| compound | symmetry | system | expt. | method | remark | result |
|---|---|---|---|---|---|---|
| K2NiF4-type Sr2ZrO4 | - | - | - | DFT (r2SCAN) | - | mean atomic volume 15.4 Å3/atom |
| monoclinic SbF3 | C2/c, No. 15 | - | SbF3 (Ama2): volume = 16.76 Å³/atom (diffraction) | HSE06+D3 | - | mean atomic volume 16.8 Å3/atom |
| rhombohedral Ti2ReTc5 | R-3m, No. 166 | - | - | DFT (r2SCAN) | - | formation energy -0.30 eV/atom |
| orthorhombic V2O5 | Pnma, No. 62 | - | - | r²SCAN+rVV10 | - | magnetic moment per atom 0.00 μ_B/atom |
| CsCl-type TlI | - | - | zone-centre TO phonon = 52 cm⁻¹ (CsCl type) | r²SCAN+rVV10 | without LO-TO splitting | ω_max(Γ) 35 1/cm |
| hexagonal Re3Ni | P63/mmc, No. 194 | - | - | DFT (r2SCAN) | - | magnetic moment per atom 0.00 μ_B/atom |
| monoclinic PdPtTe4 | P2/m, No. 10 | - | - | r²SCAN+rVV10 | - | density ρ 9.10 g/cc; E_hull (compound itself excluded from the hull) 1 meV per atom; cohesive energy (E_coh) 3.82 eV/atom; N(E_F) 0.46 per eV per atom |
| Na2MgSiS4 | I-42m | - | - | DFT (r2SCAN) | - | high-frequency dielectric constant 4.20; lowest optical phonon frequency 75 1/cm; max. Gamma-point phonon frequency (incl. LO/TO splitting) 555 1/cm; vibrational frequency of sodium moving in phase with its own copies 129 1/cm |
| LiAu(OH)2 | Pccm | - | - | r²SCAN+D4 | - | magnetic moment per atom 0.00 μ_B/atom |
| monoclinic CuAsTe | P21/c, No. 14 | - | - | rev-vdW-DF2 | - | formation energy 0.01 eV/atom |
| hexagonal YAuO2 | P63/mmc, No. 194 | carriers: electrons | - | a calculation of masses (PBEsol's bands fitted to HSE06's, with spin-orbit coupling) | - | minimum eigenvalue of the electron effective mass tensor at the HSE06 level 0.34 m_0; HSE06 conduction-band effective mass in the heavy-mass direction 0.91 m_0; HSE06 electron DOS mass 1.04 m_0; assured HSE06 electron DOS effective mass 1.04 m_0; HSE06 conduction-band complexity factor 3.8; assured Fermi surface complexity factor for electrons from HSE06 3.8 |
| Zr3HgN | Pm-3m | - | - | DFT (r2SCAN) | - | density ρ 9.00 g/cc; cohesive energy (E_coh) 5.41 eV/atom; N(E_F) 0.622 per eV per atom |
| monoclinic AgCu3S2 | P21, No. 4 | - | - | a learned potential, quasi-harmonic to first order, on a structure that the potential relaxed and DFT didn't | - | average linear thermal expansion coefficient at room temperature (machine-learning potential) 14.4 ×10⁻⁶ K⁻¹; MLIP-predicted mean CLTE, 300 K to 1000 K 15.2 ×10⁻⁶ K⁻¹; thermodynamic Grüneisen parameter at room temperature computed with a machine-learned interatomic potential 1.51; thermal pressure coefficient at room temperature from a machine-learning potential 3.70 MPa/K |
| triclinic Tl3MoO4(HSeO3)·2H2O | P1, No. 1 | - | - | r²SCAN+rVV10 | - | orientation-averaged dn/dp 49.64 10⁻³ per GPa; stress-optical constant C_max 29.73 per TPa; highest AO figure of merit for longitudinal acoustic waves 102.3 10⁻¹⁵ s³/kg; maximum n⁷p²/(ρv) for Brillouin scattering 790.1 10⁻⁹ m² s/kg |
| NaRhIn2 | Cmcm | - | - | DFT (r2SCAN) | - | mean atomic volume 21.5 Å3/atom |
| cubic Mg4Be3Si3O13 | P-43n, No. 218 | - | - | r²SCAN+rVV10 | - | magnetic moment per atom 0.00 μ_B/atom |